Calculated properties

PBEsol gives W2Si (P-31m) (+2% biaxial strain in the (0001) plane) a density of states within about 0.2 eV of the Fermi energy of 0.421 states/eV per atom, a strain energy per atom of 4.805 meV/atom and an average in-plane stress (σ<sub>xx</sub> + σ<sub>yy</sub>)/2 (tensile > 0) of 2.393 GPa.

HSE03 predicts that C<sub>6</sub>H<sub>7</sub>NO<sub>3</sub> (#11) (external pressure of 6 GPa) has a computed band gap E<sub>g</sub> of 3.4 eV.

HSE06 gives Co<sub>5</sub>GaC<sub>2</sub> (#71) (+1% biaxial (001) strain at constant perpendicular cell length) a magnetic moment per atom of 0.2 μB/atom.

HSE06 gives CsKNa<sub>2</sub>Mg<sub>4</sub>As<sub>4</sub> (#107) a ΔE<sub>f</sub> of -0.7 eV per atom.

rVV10 gives ScSbSe<sub>3</sub> (#11) a hole eff. mass (directional harmonic avg.) of 0.544 m_0, a modulus of rigidity (Hill average) of 15.45 GPa, a polycrystalline Young's modulus (Hill) of 40.32 GPa and a Voigt-Reuss-Hill Poisson ratio ν<sub>VRH</sub> of 0.305.

PBEsol gives CdAlInS<sub>2</sub>Te<sub>2</sub> (#5) a volume per atom of 29 Å³/atom.

PBEsol predicts that Li<sub>5</sub>NI<sub>2</sub> (#71) has a Debye temperature from elastic constants of 255.9 K.

r2SCAN predicts that Fe<sub>2</sub>Mn<sub>3</sub>Pt<sub>2</sub>Ni (#25) (+3% equibiaxial strain in (001)) has a density of states within about 0.2 eV of the Fermi energy of 0.911 states/eV per atom, a spin polarisation in the vicinity of the Fermi level of -38.37 % and a maximum atom-resolved spin moment of 3.501 Bohr magnetons.

HISS gives Pt10InPb (Pmmm) a density of states within about 0.4 eV of the Fermi energy of 0.510 states/eV per atom.

PBEsol gives Al<sub>2</sub>B<sub>2</sub>P<sub>3</sub>N (#156) a Debye temperature from elastic constants of 779.9 K.

rMS-RPBEl gives MnMoIr6 (P-6m2) (spins parallel) a magnetic moment per atom of 0.3 μB/atom.

BEEF-vdW predicts that Sc<sub>2</sub>Se<sub>3</sub> (#70) (+3% axial strain in the [001] direction) has a computed band gap E<sub>g</sub> of 0.7 eV. Experiment gives unstrained Sc2Se3 (Fddd) a band gap of 2.13 eV.

r2SCAN+rVV10 predicts that Sc<sub>2</sub>SeTe<sub>2</sub> (#160) has an electron band mass of 0.56 m_0.

BLYP+D3(BJ) predicts that ZnSiO<sub>3</sub> (#161) has a volume per atom of 9 Å³/atom. When ZnSiO3 (C2/c) is measured, the volume is 11.05 Å³/atom (diffraction).

HSE06 gives SnPb<sub>4</sub>Se<sub>5</sub> (#166) (+1.2% axial strain in the [1-100] direction) a computed band gap E<sub>g</sub> of 0.4 eV.

PBEsol predicts that MnAu<sub>8</sub>Cu<sub>2</sub> (#12) (-1.5% equibiaxial strain in (100)) has a volume per atom of 16 Å³/atom.

PBEsol gives Mg<sub>3</sub>HgZn<sub>3</sub>O<sub>7</sub> (#160) a ΔE<sub>f</sub> of -1.8 eV per atom.

WC gives Ta<sub>2</sub>CrCu (#123) a density of states within about 0.2 eV of the Fermi energy of 0.919 states/eV per atom and a ⟨v<sub>F</sub>⟩ of 2.884 10⁵ m/s.

r2SCAN gives scheelite-type BaMoO<sub>4</sub> (-3% axial strain in the [100] direction) a computed E<sub>g</sub> (direct) of 4.440 eV. When unstrained BaMoO4 (scheelite, I41/a) is measured, the optical gap is 4.3 eV (powder, solid-state synthesis at 900 C, crystallite size 154 nm, UV-Vis absorption).

MS-B86bl predicts that V3Cr3Ge2 (R32) has a volume per atom of 12 Å³/atom.

PBEsol gives Al<sub>4</sub>MnPd<sub>5</sub> (#123) (remark: not the ground state) a Debye temperature from elastic constants of 336.8 K.

v2-sregTM predicts that PdTe<sub>5</sub> (#12) (-1% equibiaxial strain in (001)) has a density of states within about 0.2 eV of the Fermi energy of 0.171 states/eV per atom.

PBEsol predicts that Ga (#205) has a reflectivity at 589 nm of 93.77 %, a refractive index n (λ = 589 nm) of 0.859, a k at 589 nm of 7.188, a refractive index n (λ = 193 nm) of 0.129 and a k at 193 nm of 2.166. When Ga (phase not stated) is measured, the refractive index is 2.25 (at 633 nm, labelled extraordinary ray).

HSE06+D3(BJ) gives C<sub>6</sub>H<sub>4</sub>ClNO<sub>2</sub> (#1) (external pressure of 2 GPa) a computed band gap E<sub>g</sub> of 4.0 eV.